| compound | space group | case | measured | method | remark | result |
|---|---|---|---|---|---|---|
| ordered RuGe0.5Si0.5 | P4/mmm, no. 123 | - | - | DFT (PBEsol) | - | a-axis lattice constant 2.951 angstrom; length of lattice vector c 5.935 angstrom; crystallographic density D_x 9.729 g cm⁻³; mean nearest-neighbour distance 2.546 angstrom |
| TaNb5N6 | P-6m2, no. 187 | - | - | SevenNet-0 (machine-learned potential) | - | c44 138.8 GPa; Hill-averaged Poisson ratio 0.371; speed of sound (longitudinal, polycrystalline) 6.789 km s⁻¹; polycrystalline transverse sound velocity 3.075 km s⁻¹; Debye temperature derived from elastic moduli 465.5 K |
| TaMoSe2Te2 | P3m1 | +2.4% biaxial strain in the (0001) plane | - | rev-vdW-DF2 | - | V/N 24.6 Å³/atom |
| Sr2TiPbO6 | P4/mmm, no. 123 | - | - | DFT (PBE) | - | effective mass of electrons 0.20 m_0 |
| cubic SrRuO3 | - | - | SrRuO3 (Pnma): volume 12.08 Å³/atom (diffraction) | DFT (PBE) | - | V/N 12.5 Å³/atom |
| WSe3 | C2/m, no. 12 | - | - | DFT (PBE) | - | ΔE_f -0.04 eV per atom |
| Sn4S2TeSe | Pm | - | - | rVV10 | - | ⟨d⟩ from the Sn site to its 3 NNs 2.816 angstrom |
| ZnMnTe2 | Pmmm, no. 47 | +0.75% (010) biaxial strain | - | DFT (PBEsol) | - | V/N 22.6 Å³/atom |
| Co3Ge2S2 | R-3m, no. 166 | +1.2% uniaxial deformation along [0001] | - | PET-OMat-S (machine-learned potential) | - | V/N 14.0 Å³/atom |
| Li2Co3TaO8 | R-3m | - | - | HSE06 hybrid DFT | - | computed bandgap energy 3.86 eV |
| HfSnO4 | P21/c, no. 14 | - | - | DFT (PBEsol) | - | crystallographic density D_x 8.085 g cm⁻³; mean nearest-neighbour distance 2.068 angstrom; a-axis lattice constant 5.788 angstrom; lattice parameter b 4.797 angstrom; length of lattice vector c 5.770 angstrom; β angle of the conventional unit cell 112.2 degrees |
| ordered Sn0.25Si0.75O2 | Cmmm, no. 65 | +2% (001) biaxial strain | - | DFT-LDA | - | computed bandgap energy 2.66 eV |
| HgSiNAs | P3m1 | - | - | DFT (PBE) | - | Voigt–Reuss–Hill shear modulus 34.19 GPa; Hill-averaged Young's modulus 89.02 GPa; c11 124.4 GPa; c12 46.69 GPa; c13 38.36 GPa; c33 185.6 GPa |
| FePd2PtNi4 | P4mm, no. 99 | +0.75% uniaxial deformation along [001] | - | DFT (PBE) | - | net magnetic moment μ 0.83 μB/atom |
| BC8 C | - | - | C (Fd-3m): volume 5.67 Å³/atom (293 K, diffraction) | DFT-LDA | - | V/N 5.4 Å³/atom |
| TiVO4 | I41md, no. 109 | - | - | DFT (PBEsol) | - | V/N 10.0 Å³/atom |
| CrVP2 | P-3m1, no. 164 | - | - | DFT (PBE) | doubtful: it includes the strain energy of another functional's geometry | ΔE_f -0.68 eV per atom |
| Ba2ScTaO6 | P4/mmm, no. 123 | +1% uniaxial deformation along [100] | - | DFT (PBEsol) | - | energy difference ΔE with respect to the unstrained lattice 1.146 meV/atom; uniaxial stress σ (positive in tension) 2.827 GPa |
| GeC | - | freestanding sheet, uniaxial strain of +0.8% parallel to the shortest primitive vector | - | PET-MAD-S 1.6 (machine-learned potential) | - | energy difference ΔE with respect to the unstrained lattice 1.393 meV/atom; uniaxial stress (tension positive) 1.192 N/m |
| Ga4SbP3As2 | Cm, no. 8 | +2% (001) biaxial strain | - | DFT (PBEsol) | - | a-axis lattice constant 13.00 angstrom; lattice parameter b 4.028 angstrom; length of lattice vector c 10.29 angstrom; crystallographic density D_x 4.611 g cm⁻³; mean nearest-neighbour distance 2.420 angstrom; minimum first-shell distance around Ga 2.363 angstrom |
| ordered Sn0.25Si0.75C | Amm2, no. 38 | +1.5% uniaxial deformation along [001] | - | PET-OMat-S (machine-learned potential) | - | V/N 12.0 Å³/atom |
| GeSb2S4 | I-4m2, no. 119 | - | - | DFT-LDA | doubtful: it includes the strain energy of another functional's geometry | ΔE_f -0.28 eV per atom |
| BeZn3S4 | R3m, no. 160 | - | - | DFT (PBEsol) | - | a-axis lattice constant 3.701 angstrom; length of lattice vector c 36.38 angstrom; crystallographic density D_x 3.849 g cm⁻³; mean nearest-neighbour distance 2.233 angstrom |
| WCrTe4 | P-6m2, no. 187 | - | - | rev-vdW-DF2 | - | N(E) within ~0.2 eV of E_F 0.409 states/eV per atom; spin polarisation near the Fermi level 68.23 %; largest single-site spin moment (m_max) 2.291 μ_B |